Calculated properties

When orthorhombic oxygen difluoride (Aea2, No. 41) is calculated with HSE06+D3, the energy of formation is 0.04 eV/atom. We ran Boltzmann equation in the hybrid HSE06 on orthorhombic sodium zinc antimonide (Pnma, No. 62) and found that its share of the lattice thermal conductivity that is tunnelling between modes at 300 K by the Boltzmann equation in HSE06 is 12.00 %, its ratio of the best direction's lattice thermal conductivity to the worst's at 300 K by the Boltzmann equation in HSE06 is 1.67, its lattice thermal conductivity in its worst direction at 300 K by the Boltzmann equation in HSE06 is 1.06 W/(m K), its mean width of the phonons, as a share of their frequency, at 300 K by the Boltzmann equation in HSE06 is 2.90 % and its mean lattice thermal conductivity in HSE06 at 300 K is 1.52 W/(m K). Experiment gives NaZnSb (P4/nmm) a thermal conductivity of 1.5 W/(m K) (polycrystal, 100% dense, 295 K, less the electrons' part, total less Wiedemann-Franz part).